When BiNiO3 (triclinic distorted perovskite, P-1) is measured, the band gap is 1.1 eV (powder, soft X-ray emission and absorption). bismuth nickelate (R3c) was studied in vdW-DF-C09, where its calculated band gap equals 0.0 eV.

Within HSE06@PBE, ordered WS₀.₅Se₁.₅ (P2/m) (+2% isotropic strain within the (001) plane) is found to have a calculated band gap of 1.2 eV.